crystal, space group, method, theoretical energy band gap [eV], experimental value
magnesium scandium sulfide, Imma, hybrid DFT (HSE06), 2.00, "MgSc2S4 (Fd-3m): band gap 3.0 eV (powder, 300 K, optical)"